Crystal, Space group, Case, lab value, Theory, Remark, Calculated Eg^dir [eV]
Ga6Se5S, P3m1, -, -, HSE06+D3(BJ), -, 1.894
Cd5HgSe3Te3, #6, -, -, HSE12s, -, 0.852
Zn2SnSe4, I-4, -, -, DFT-r2SCAN, -, 1.257
BaCu2Se2, #62, "(001) biaxial strain, ε∥ = +2.4%, ε⊥ = 0", "BaCu2Se2 (Pnma): optical gap = 1.8 eV (roughly, at room temperature, by optical transmission and diffuse reflectance, on a polycrystal)", GW (G0W0 from HSE06), -, 1.521
C8H20Cu2I2N4S4, #2, -, -, HSE06+D3(BJ), -, 3.205
Cu2HgSnS3Te, Cm, -, -, DFT-HSE06, doubtful, 0.530
C20H46N2O2Zn2, #2, -, -, rVV10, doubtful: the cell isn't fully relaxed, 3.813
Cl6Li2Te, #162, -, -, HSE06+D3, -, 3.577